DFT results

Compound & Space group & Case & Method & Remark & Result & lab value \\
\hline
ScIn3Ga4N8 & P1 & - & PBE & - & hole effective mass mh* harmonically averaged over directions 0.433 mₑ & - \\
SnGeS2 & - & sheet & PBEsol & - & calculated bandgap energy 0.9 eV & - \\
α-gallia & #167 & neutral gallium vacancy, 40-atom cell & PBE+D3 & - & total spin magnetic moment of the cell 2.999 μ_B; maximum site-projected spin moment 0.380 μ_B & - \\
Mg3Zn3S5Se & P3m1 & neutral Se-on-S antisite (site 5 of 5), 36-atom cell & r2SCAN+rVV10 & - & calculated largest Eg near the Fermi energy 2.413 eV; calculated energy gap between occupied and unoccupied states 2.413 eV & - \\
Sn2CuAu & - & (10-10)-oriented film, about 7 Å thick, with In for the outermost Sn & revPBE & - & work function 3.7 eV & - \\
IrTiSi2 & #11 & - & LDA & - & near-Fermi-level density of states (DOS, window half-width ≈ 0.2 eV) 0.547 states/eV per atom & - \\
MoSSe & P-6m2 & V substituting for Mo (next to 6 S), 1 in 8 & r2SCAN+D3(BJ) & - & calculated largest Eg near the Fermi energy 0.536 eV; calculated energy gap between occupied and unoccupied states 0.000 eV & MoSSe (P3m1): optical gap 1.78 eV (film, 1 layer, 0 K, photoluminescence of the neutral exciton) \\
FeLiN (11-20) surface & #186 & 5.9 Å film & PW91 & doubtful & work function 2.9 eV & - \\